DFT results

Formula	Space group	System	Method	Remark	Result	experiment
L12 LaPd₃	-	-	LDA+SOC	-	near-Fermi-level density of states (DOS, window half-width ≈ 0.2 eV) 0.250 states/eV per atom; Fermi velocity averaged over the Fermi surface 7.276 10⁵ m/s	-
C₂H₁₂In₂N₂	P2₁/c	-	r2SCAN+D4+SOC	doubtful	harmonic mean of the directional hole effective masses 1.897 m_e	-
MgZn3S3Te	P3m1	-	HSE06 hybrid DFT	-	calculated VBM–CBM gap 1.32 eV	-
Ru-Fe-Zn compound RuFe₃Zn₄	P4/mmm	-	r2SCAN meta-GGA	-	near-Fermi-level density of states (DOS, window half-width ≈ 0.2 eV) 0.521 states/eV per atom; electron spin polarization in an energy window around EF -49.93 %; maximum local spin moment 2.846 μ_B	-
TiVSn₂S₈ (titanium vanadium tin sulfide)	P3̄m1	-	rVV10	-	V/N 21.3 Å³ per atom	-
CrAl4	I4/m	spins alternating (110) planes	DFT (PBEsol)	-	ρ 3.726 g/cm³; ⟨dNN⟩ 2.617 Å	-
Ru3Ga	Fm-3m	-	r2SCAN meta-GGA	-	E_f 0.05 eV per atom	-
alpha-PbO2-type SnO2	Pbcn	+1.2% uniaxial strain along [001]	HSEsol	-	calculated VBM–CBM gap 2.99 eV	SnO2 (Pbcn): band gap 3.74 eV (film, optical transmission)